DFT results

We ran DFT-PBEsol on a film, in (001) orientation, of NiFe (thickness ≈ 9 Å, indexed as {10-10} in the underlying hexagonal cell, Cu substituted for the outermost Fe) and found that its E_vac − EF is 4.98 eV.

When Mo6CoAl (Pm-3) is calculated with DFT-PBE, the cell volume per atom is 14.9 Å³/atom.

We ran DFT-PBEsol on inverse perovskite Ba3PbO (Pm-3m) and found that its length of lattice vector a is 5.452 Å, its density is 6.508 g/cm³, its average nearest-neighbour interatomic distance is 2.952 Å and its mean interatomic distance between barium and its 2 nearest neighbouring atoms is 2.726 Å. When it is measured, a = 5.459 Å (diffraction).

When Sc2GaN3(001) surface (I4/mmm) (thickness t = 6.6 Å) is calculated with DFT (LDA), the E_vac − E_CBM is 2.97 eV.